Compound  Space group  Case  experiment  Theory  Remark  Result
trigonal Cu1 Te2 Y1  P3m1, #156  -  -  r2SCAN+rVV10  -  bulk modulus K 57 GPa
hexagonal Au1 Na2  P6<sub>3</sub>/mcm, #193  no spin  Au1 Na2 (I4/mcm): volume 25.31 Å³/atom (diffraction)  r2SCAN meta-GGA  -  mean atomic volume 21.5 Å3/atom
tetragonal Ca1 Cu2 Si2  I4/mmm, #139  -  volume 16.32 Å³/atom (diffraction)  r2SCAN meta-GGA  -  mean atomic volume 16.1 Å3/atom
hexagonal As2 Eu1 Sr1  P6<sub>3</sub>/mmc, #194  -  -  r2SCAN+U  -  energy of the trivalent state relative to the divalent state 0.72 eV per ion; volume contraction on going from the divalent to the trivalent state 5.3 %
monoclinic vanadium dioxide  Cm, #8  -  V2O4 (P21/c): formation enthalpy -342 kcal/mol (298 K)  r2SCAN+U  -  ΔH<sub>f</sub> -2.41 eV atom⁻¹
orthorhombic B4 Cr5 Re1  Amm2, #38  -  -  r2SCAN meta-GGA  -  calculated E<sub>g</sub> 0.00 eV
triclinic Li11 Ni4 O19 Te3  P1, #1  -  -  r2SCAN+U  the magnetic order is undecided  total magnetic moment per atom 0.00 μ_B/atom
orthorhombic F3 Li1 Pb1  Cmcm, #63  -  -  r2SCAN meta-GGA  -  D<sub>calc</sub> 6.37 g/cm3; cohesive energy (E<sub>coh</sub>) 4.14 eV atom⁻¹
claudetite (arsenic(III) oxide)  P2<sub>1</sub>/c, #14  -  formation enthalpy -664 kJ/mol (monoclinic, 298.15 K)  DFT-LDA  -  ΔH<sub>f</sub> -1.41 eV atom⁻¹
monoclinic potassium triborate  Cc, #9  -  -  HSE06 hybrid DFT  -  calculated E<sub>g</sub> 6.32 eV
Au2ICl  Amm2  -  -  r2SCAN+rVV10  -  ΔH<sub>f</sub> -0.10 eV atom⁻¹
hexagonal manganese(II) nitride  P6<sub>3</sub>/mmc, #194  -  Mn3N2 (η, I4/mmm): formation enthalpy -191.6 kJ/mol, or -0.39722 eV/atom (298 K)  DFT (PBE)  -  ΔH<sub>f</sub> -0.14 eV atom⁻¹